{"compound": "CoAl3", "space_group": "P4/mmm", "system": "(001)-plane biaxial strain: +2.4%", "method": "DFT-r2SCAN", "unit cell dimension a [Å]": 2.794, "cell parameter along the c axis [Å]": 7.196, "calculated density [g cm⁻³]": 4.136, "mean nearest-neighbor separation [Å]": 2.547, "distance from aluminum to the closest atom in its first coordination shell [Å]": 2.465, "first-shell Al bond distance (max.) [Å]": 2.948}
{"compound": "AlGaAs2", "space_group": "P4/mmm", "method": "SevenNet-l3i5 (machine-learned potential)", "C44 [GPa]": 19.21, "VRH Poisson's ratio": 0.346}
{"compound": "Li2NbOsN6", "space_group": "R-3", "method": "MACE-MPA-0 (machine-learned potential)", "mean atomic volume [A^3/atom]": 12.3}
{"compound": "tantalum(V) oxide", "space_group": "C2/m", "method": "DFT-PBE", "calculated band gap [eV]": 2.21, "observed": "Ta2O5 (phase not stated): band gap = 3.9 eV"}
{"compound": "MgZnS2", "space_group": "R-3m", "method": "HSE06@PBE", "calculated band gap [eV]": 2.18}
{"compound": "Hf2SnSiO8", "space_group": "Cmm2", "method": "DFT-PBE", "unit cell dimension a [Å]": 6.615, "lattice parameter b [Å]": 6.661, "cell parameter along the c axis [Å]": 6.219, "calculated density [g cm⁻³]": 7.656, "mean nearest-neighbor separation [Å]": 1.931, "distance from oxygen to the closest atom in its first coordination shell [Å]": 1.830}
{"compound": "HfV3O8", "space_group": "C222", "method": "DFT-r2SCAN", "calculated density [g cm⁻³]": 5.519, "mean nearest-neighbor separation [Å]": 1.919, "unit cell dimension a [Å]": 5.375, "lattice parameter b [Å]": 9.581, "cell parameter along the c axis [Å]": 5.366, "average V-site bond length (6 nearest neighbors) [Å]": 1.928}
{"compound": "wurtzite indium(III) nitride", "method": "DFT (LDA)", "remark": "doubtful", "C44 [GPa]": 48.69, "VRH Poisson's ratio": 0.330, "calculated Vickers hardness (empirical relation) [GPa]": 8.360, "polycrystalline longitudinal elastic wave velocity vl [km/s]": 5.581, "transverse sound velocity vt of the polycrystalline aggregate [km/s]": 2.811, "θD from elastic constants [K]": 378.3, "observed": "Vickers hardness = 11.2 GPa, Debye temperature = 674 K (300 K); InN (P63mc): C44 = 55 GPa (film, grazing-incidence inelastic x-ray scattering)"}
{"compound": "TaNbO5", "space_group": "P1", "system": "ordered, space group P1, 33% unlike pairs", "method": "DFT-PBE", "remark": "doubtful: the cells may differ in a second way, such as a distortion that only some of them made, so their differences needn't come from the stated change", "mean atomic volume [A^3/atom]": 14.2}
{"compound": "SbTe", "space_group": "P6_3/mmc", "system": "relaxed from the NiAs structure type", "method": "DFT-PBE", "D(E) averaged from about 0.2 eV below to about 0.2 eV above EF [states/eV per atom]": 0.521, "Fermi-surface average of vF [10⁵ m/s]": 9.429}
{"compound": "Al2TaNbO8", "space_group": "Imm2", "method": "DFT-PBE", "remark": "doubtful: it includes the strain energy of another functional's geometry", "E_form [eV atom⁻¹]": -2.84}
{"compound": "Ge3Si7", "space_group": "Cm", "system": "-0.8% uniaxial strain along [010]", "method": "HSE06@PBE", "calculated band gap [eV]": 0.93, "observed": "Si0.70Ge0.30 (alloy, amorphous): optical gap = 1.5 eV (film, hydrogenated amorphous alloy)"}
{"compound": "Hf2TiN3", "space_group": "C2/m", "system": "-3% uniaxial strain along [001]", "method": "DFT (LDA)", "calculated band gap [eV]": 0.00}
{"compound": "tetragonal strontium magnesium tungstate", "method": "DFT-r2SCAN", "mean atomic volume [A^3/atom]": 12.4}
{"compound": "boron monophosphide", "space_group": "P-6m2", "method": "DFT-HSE06", "calculated band gap [eV]": 1.05, "observed": "BP (F-43m): band gap = 2.0 eV (298 K)"}
{"compound": "MgSn3O4", "space_group": "Pmm2", "system": "at 4.5 GPa", "method": "DFT-HSE06", "calculated band gap [eV]": 0.66}
{"compound": "Mn2CuAl", "space_group": "Pmmm", "method": "DFT-r2SCAN", "D(E) averaged from about 0.2 eV below to about 0.2 eV above EF [states/eV per atom]": 0.609, "Fermi-surface average of vF [10⁵ m/s]": 3.736, "electron spin polarization in an energy window around EF [%]": -53.07, "largest local spin magnetic moment μ_spin [μB]": 3.259}
{"compound": "half-Heusler ScPtSb", "space_group": "F-43m", "method": "SevenNet-l3i5 (machine-learned potential)", "K0 [GPa]": 99}
{"compound": "TiSiC2", "space_group": "P3m1", "system": "lattice parameters set to HfSiC2 values", "method": "DFT-PBE", "calculated lowest direct band-gap energy E_dir [eV]": 0.692}
{"compound": "HgZnS2", "space_group": "P3m1", "method": "HSE06@PBE", "calculated lowest direct band-gap energy E_dir [eV]": 1.458}
{"compound": "ruthenium metal", "space_group": "Im-3m", "method": "revPBE+SOC", "D(E) averaged from about 0.2 eV below to about 0.2 eV above EF [states/eV per atom]": 1.922, "Fermi-surface average of vF [10⁵ m/s]": 3.643}
{"compound": "Cd3HgSe2Te2", "space_group": "Pmm2", "method": "DFT (LDA)", "unit cell dimension a [Å]": 4.424, "lattice parameter b [Å]": 4.428, "cell parameter along the c axis [Å]": 12.38, "calculated density [g cm⁻³]": 6.513, "mean nearest-neighbor separation [Å]": 2.683, "distance from tellurium to the closest atom in its first coordination shell [Å]": 2.764}
{"compound": "SnPbTe2", "space_group": "Pmn21", "method": "DFT-PBE", "remark": "doubtful: it includes the strain energy of another functional's geometry", "E_form [eV atom⁻¹]": -0.34}
{"compound": "Au2Ag", "space_group": "P6_3/mmc", "method": "WC", "remark": "doubtful: it includes the strain energy of another functional's geometry", "E_form [eV atom⁻¹]": 0.03}
{"compound": "NbW2MoSe8", "space_group": "Pmm2", "system": "[001] axis strained uniaxially by +1%", "method": "rev-vdW-DF2", "mean atomic volume [A^3/atom]": 21.0}
{"compound": "Hf2Zr3O10", "space_group": "I4/mmm", "method": "DFT-r2SCAN", "remark": "doubtful", "mh* (harmonic average over directions) [m₀]": 0.747}
{"compound": "In2ScAlN4", "space_group": "Cm", "system": "+2% [100] uniaxial strain, lateral dimensions fixed", "method": "DFT-PBE", "remark": "doubtful", "mh* (harmonic average over directions) [m₀]": 1.469}
{"compound": "Sb2O3", "system": "sheet", "method": "DFT-PBEsol", "mean nearest-neighbor separation [Å]": 2.041, "vertical distance between the top and bottom atoms [Å]": 2.751, "unit cell dimension a [Å]": 3.405, "lattice parameter b [Å]": 9.361, "average distance from the O site to the atoms in its nearest-neighbour shell [Å]": 2.094}
{"compound": "HfTiC", "space_group": "R3m", "system": "+1% biaxial strain in the (0001) plane", "method": "DFT-PBE", "mean atomic volume [A^3/atom]": 15.0}
{"compound": "Ba2SrTi3O9", "space_group": "P4/mmm", "system": "[100] axis strained uniaxially by -4.5%", "method": "PET-OMat-S (machine-learned potential)", "energy relative to the unstrained structure [meV atom⁻¹]": 22.13, "uniaxial normal stress (compression negative) [GPa]": -12.91}
{"compound": "titanium orthosilicate", "space_group": "P-3m1", "method": "DFT-r2SCAN", "mean atomic volume [A^3/atom]": 20.1}
{"compound": "Li2TaNbO6", "space_group": "R3", "method": "DFT-PBE", "mh* (harmonic average over directions) [m₀]": 1.899}